DFT results

C6H10Cl4N4Pt [P-1], under an applied pressure of 1.5 GPa
functional: HSE06+D3
lattice constant a: 6.900 Å
lattice constant b: 6.875 Å
lattice constant c: 7.101 Å
density: 2.714 g/cm³
mean distance to the nearest neighbour: 1.270 Å
shortest distance from Cl to its first shell of neighbours: 2.060 Å
measured: C6H10Cl4N4Pt (P-1): a = 7.022 Å (293 K, powder X-ray diffraction, on the paper's own axes)

TiSTe [P3m1], +3.6% biaxial strain in (0001), no Poisson relaxation
functional: r2SCAN+D3(BJ)
energy relative to the unstrained cell: 23.27 meV/atom
mean in-plane stress, positive in tension: 4.306 GPa